Task: estimate the r²SCAN result for BaIn2 (space group Imma, orthorhombic).
Answer: volume 32.6 Å³/atom

Q: What does r²SCAN give for YSc3O6 (space group P2_1/m, monoclinic)?
A: The volume is 11.5 Å³/atom.

Q: What does r²SCAN give for Ca2SnO4 (space group Pbca, orthorhombic)?
A: The volume is 13.5 Å³/atom.
In the lab, Ca2SnO4 (Pbam) shows a volume of 13.02 Å³/atom (diffraction).

Q: What does r²SCAN give for Rh17S15 (space group Pm-3m)?
A: The volume is 15.4 Å³/atom.

Q: What does r²SCAN give for ScMoO4 (space group P2/c, monoclinic)?
A: The volume is 11.2 Å³/atom.

Task: estimate the HSEsol result for Rb8Na16Sb8TeSe31 (space group Cm, monoclinic).
Answer: volume 31.5 Å³/atom

Q: What does r²SCAN give for Ho2IrGe (space group P2_1/m, monoclinic)?
A: The volume is 21.9 Å³/atom.

Task: estimate the r²SCAN result for Sr24Hf3WO32 (space group P4/mmm, tetragonal).
Answer: volume 17.3 Å³/atom